Calculated properties

With r2SCAN meta-GGA, we obtain for TaVHgC (P-3m1) a maximum local magnetic moment of 0.65 Bohr magnetons, a saturation magnetic polarisation Js of 0.00 T, an absolute spin polarisation at the Fermi level of 0.00 % and an energy advantage of parallel spin alignment over the best alternative arrangement of -6 meV per magnetic atom. With r2SCAN meta-GGA, we obtain for K3PtO4 (C2/m) a maximum local magnetic moment of 0.86 Bohr magnetons, a saturation magnetic polarisation Js of 0.00 T and an energy advantage of parallel spin alignment over the best alternative arrangement of -8 meV per magnetic atom. Calculations on Nb5S6F6 (C2/c) with r²SCAN+rVV10 (remark: the magnetic order is undecided) yield a maximum local magnetic moment of 0.19 Bohr magnetons, a saturation magnetic polarisation Js of 0.04 T, an absolute spin polarisation at the Fermi level of 100 % and an energy advantage of parallel spin alignment over the best alternative arrangement of 0.0 meV per magnetic atom. With r2SCAN meta-GGA, we obtain for Ta3Co4Zn (Im-3m) a maximum local magnetic moment of 1.37 Bohr magnetons, a saturation magnetic polarisation Js of 0.52 T, an absolute spin polarisation at the Fermi level of 81 % and an energy advantage of parallel spin alignment over the best alternative arrangement of 85.1 meV per magnetic atom. With r2SCAN meta-GGA, we obtain for ordered Cs0.5Rb0.5 (Pmma) a maximum local magnetic moment of 0.03 Bohr magnetons, a saturation magnetic polarisation Js of 0.01 T and an absolute spin polarisation at the Fermi level of 3 %. With r2SCAN meta-GGA, we obtain for UN (R-3m) a maximum local magnetic moment of 1.55 Bohr magnetons, a saturation magnetic polarisation Js of 0.00 T, an absolute spin polarisation at the Fermi level of 0.00 % and an energy advantage of parallel spin alignment over the best alternative arrangement of -16 meV per magnetic atom. In the lab, UN (NaCl type, Fm-3m) shows an ordered moment of 0.75 μB (for U, 0 K, neutron diffraction). Calculations on La8Ti7TcSb8O48 (P312) with r²SCANh (remark: the magnetic order is undecided) yield a maximum local magnetic moment of 1.75 Bohr magnetons and a saturation magnetic polarisation Js of 0.04 T. Calculations on SnV2Br6 (P312) with r²SCAN+rVV10 yield a maximum local magnetic moment of 2.50 Bohr magnetons, a saturation magnetic polarisation Js of 0.00 T and an energy advantage of parallel spin alignment over the best alternative arrangement of -108 meV per magnetic atom. With r2SCAN meta-GGA, we obtain for Hf7Zr8WO32 (I-42m) (remark: the magnetic order is undecided) a maximum local magnetic moment of 0.92 Bohr magnetons, a saturation magnetic polarisation Js of 0.04 T and an energy advantage of parallel spin alignment over the best alternative arrangement of 0.0 meV per magnetic atom. With r²SCAN+rVV10, we obtain for Pb31BiTe32 (Pm-3m) (remark: the magnetic order is undecided) a maximum local magnetic moment of 0.07 Bohr magnetons, a saturation magnetic polarisation Js of 0.00 T, an absolute spin polarisation at the Fermi level of 10 % and an energy advantage of parallel spin alignment over the best alternative arrangement of 1 meV per magnetic atom. Calculations on Y11ThTa3TcO28 (P2) with PBE0 (remark: the magnetic order is undecided) yield a maximum local magnetic moment of 1.78 Bohr magnetons and a saturation magnetic polarisation Js of 0.06 T. With r²SCAN+U, we obtain for LiY7Ni7TiF40 (P1) (remark: the magnetic order is undecided) a maximum local magnetic moment of 1.75 Bohr magnetons, a saturation magnetic polarisation Js of 0.03 T and an energy advantage of parallel spin alignment over the best alternative arrangement of -8 meV per magnetic atom. With DFT (PBEsol), we obtain for LaCeNiCu2 (Cmcm) (remark: the magnetic order is undecided) a maximum local magnetic moment of 0.12 Bohr magnetons, a saturation magnetic polarisation Js of 0.02 T, an absolute spin polarisation at the Fermi level of 8 % and an energy advantage of parallel spin alignment over the best alternative arrangement of 0.0 meV per magnetic atom. Calculations on YNi3 (P3m1) with r2SCAN meta-GGA (remark: the magnetic order is undecided) yield a maximum local magnetic moment of 0.54 Bohr magnetons, a saturation magnetic polarisation Js of 0.13 T, an absolute spin polarisation at the Fermi level of 42 % and an energy advantage of parallel spin alignment over the best alternative arrangement of 3 meV per magnetic atom. Experiment gives YNi3 (R-3m) an ordered moment of 0.057 μB (for Ni, neutron diffraction) and a saturation moment per atom of 0.03 μB (magnetic measurement). Calculations on Hf2TiTe2 (I4/mmm) with r²SCAN+D4 (remark: the magnetic order is undecided) yield a maximum local magnetic moment of 1.19 Bohr magnetons, a saturation magnetic polarisation Js of 0.00 T and an absolute spin polarisation at the Fermi level of 0.00 %. With r2SCAN meta-GGA, we obtain for Nd6CO7 (P312) (remark: 4f moments left out) a maximum local magnetic moment of 0.63 Bohr magnetons, a saturation magnetic polarisation Js of 0.00 T and an energy advantage of parallel spin alignment over the best alternative arrangement of -27 meV per magnetic atom.